higher manganese silicide Mn₄Si₇, +1.6% uniaxial strain along [001], other dimensions held by DFT (PBEsol) (remark: without LO-TO splitting) -> highest zone-center phonon 531 cm-1
trigonal ordered MgS₀.₁₂₅Se₀.₈₇₅ (space group P3m1, No. 156), -3% biaxial strain in the (0001) plane by DFT (PBEsol) -> hole mass (harmonic mean over directions) 0.673 m_e, energy relative to the unstrained cell 11.52 meV/atom, mean in-plane stress, positive in tension -2.448 GPa
wolframite-type NiMoO₄ (space group P2/c, No. 13), +1.6% uniaxial strain along [010], other dimensions held by PBEsol+DMFT -> largest lasting moment of a d shell in the paramagnet 1.842 μB, largest instantaneous moment of a d shell 1.891 μB
chalcopyrite CuGaSe₂, -1.6% biaxial strain in the (110) plane by DFT (PBEsol) -> volume 21.3 Å³/atom [observed: unstrained CuGaSe2 (I-42d): volume = 21.76 Å³/atom (293 K, diffraction)]
tetragonal Ca₃Ag₂Sn (space group P4/mmm, No. 123), on the lattice of Ca3Ag2Ga by HSE06 hybrid DFT -> density of states within about 0.2 eV of the Fermi level 0.403 states/eV per atom
trigonal HgGeS (space group P3m1, No. 156) by r2SCAN meta-GGA -> onset of strong absorption (10 per μm) 1.650 eV, reflectance at 589 nm 39.26 %, refractive index at 589 nm 3.564, extinction coefficient at 589 nm 1.625, refractive index at 193 nm 1.516, extinction coefficient at 193 nm 2.275
monoclinic In₂AlGa₅P₆Bi₂ (space group Pm, No. 6) by DFT (PBEsol) -> calculated band gap 0.00 eV
trigonal Ac₂SeTeBr₂ (space group P3̄m1, No. 164) by M06-SX -> volume 32.3 Å³/atom
orthorhombic MgTi₂O₄ (space group Cmcm, No. 63) by r2SCAN meta-GGA -> density of states within about 0.4 eV of the Fermi level 0.426 states/eV per atom
Fr2NaLiS2 (space group P-4m2) by MVS (remark: doubtful) -> electron effective mass 0.65 m_e
monoclinic Cu₃AlGa₂Te₆ (space group Cm, No. 8), Cm order with 40% unlike pairs by BEEF-vdW (remark: doubtful: it includes the strain energy of another functional's geometry) -> energy relative to the P31m order -12.00 meV/atom
monoclinic Ba₂CN₂Cl₂ (space group C2/m, No. 12), on the lattice of Eu2CN2Cl2 by DFT (PBEsol) -> hole mass (harmonic mean over directions) 3.021 m_e
monoclinic Pt₃Cu₄Sn (space group C2/m, No. 12) by DFT (PBEsol) -> density of states within about 0.2 eV of the Fermi level 0.331 states/eV per atom
rhombohedral GaIn₃AlN₅ (space group R3m, No. 160), -0.75% uniaxial strain along [11-20] by HSE06 hybrid DFT -> volume 13.6 Å³/atom
layered LiTiS₂ (space group P3̄m1, No. 164) by PET-OMat-S (machine-learned potential) -> formation energy -1.44 eV/atom
trigonal Ba₂CN₂H₂ (space group P3̄m1, No. 164) by rev-vdW-DF2 (remark: without LO-TO splitting) -> highest zone-center phonon 2039 cm-1